According to GW (G0W0@PBE), YOCl [P4/nmm, no. 129] has a computed E_g (direct) of 6.507 eV. In the lab, unstrained K2S3 (Cmc21) shows a volume of 27.08 Å³/atom (diffraction). According to WC, K2S3 [Cmc21, no. 36] (ε_biax = +3% in the (001) plane) has an atomic volume of 27.3 A^3/atom. At the PET-OMat-S (machine-learned potential) level, FePt3Ni2 [P2/m, no. 10] (ε_biax = +0.8% in the (001) plane) shows a strain-induced change in total energy of 2.324 meV/atom and a mean in-plane stress (negative in compression) of 0.228 GPa. According to DFT (PBE), C14 TaMn2 has a DOS near E_F (about ±0.4 eV) of 1.402 states/eV per atom.